compound	symmetry	system	functional	result	measured
RbAgZrS3	Cmcm	-	r²SCAN	ρ 4.35 g/cm³; energy relative to competing phases 37 meV atom⁻¹; E<sub>coh</sub> 4.38 eV per atom	-
Hf<sub>3</sub>Bi<sub>2</sub>N<sub>2</sub>	R-3m	-	r²SCAN	magnetic moment 0.00 Bohr magnetons per atom	-
CsRh<sub>3</sub>O<sub>6</sub>	P-4	-	r²SCAN	ΔE<sub>f</sub> -1.10 eV per atom	-
La2O	P4/mmm	(103) surface	r²SCAN	surface energy 0.84 J m⁻²	-
Ti<sub>7</sub>Sn<sub>8</sub>SbF<sub>48</sub>	P4/mmm	-	r²SCAN	magnetic moment 0.00 Bohr magnetons per atom	-
MnFe<sub>3</sub>N<sub>4</sub>	P-4m2	-	r²SCAN	shear elastic modulus 56 GPa; elastic modulus 151 GPa	-
MgCN<sub>2</sub>	I-42d	(1 0 0) face	r2SCAN+rVV10	surface energy 0.32 J m⁻²	-
Th2S3-type Ti<sub>2</sub>O<sub>3</sub>	-	-	r2SCAN+U	average volume per atom 9.2 Å^3/atom	Ti2O3 (R-3c): volume = 10.44 Å³/atom (diffraction)
IrSiSe	P2<sub>1</sub>/c	-	r²SCAN	bulk modulus B<sub>0</sub> 157 GPa	-
Au<sub>2</sub>MoO<sub>4</sub>	I4<sub>1</sub>/amd	-	HSE06	computed smallest direct band-gap energy E<sub>g</sub>,dir 3.83 eV; computed SOC-corrected band gap 3.25 eV; ρ 5.63 g/cm³; energy relative to competing phases 81 meV atom⁻¹	-
Y2Pd	Pnma	(001) surface	PBEsol	surface energy 1.12 J m⁻²	-
B3O8Tc	#4	-	r2SCAN+rVV10	shear elastic modulus 27 GPa; elastic modulus 66 GPa	-
Sr<sub>2</sub>CdIrO<sub>6</sub>	P2<sub>1</sub>/c	-	r²SCAN	maximum local magnetic moment 1.18 μB; μ<sub>0M</sub> 0.00 T; energy advantage of parallel spin alignment over the best alternative arrangement -15 meV per magnetic atom	-
IrCu<sub>3</sub>	I4<sub>1</sub>32	-	r²SCAN	shear elastic modulus 70 GPa; elastic modulus 189 GPa	-
Rb<sub>5</sub>Li<sub>4</sub>CuMg<sub>2</sub>Zn<sub>3</sub>TeS<sub>9</sub>	Imm2	-	r2SCAN+rVV10	ΔE<sub>f</sub> -1.31 eV per atom	-
Fe7Ni2	P-3m1	-	r²SCAN	shear elastic modulus 89 GPa; elastic modulus 229 GPa	-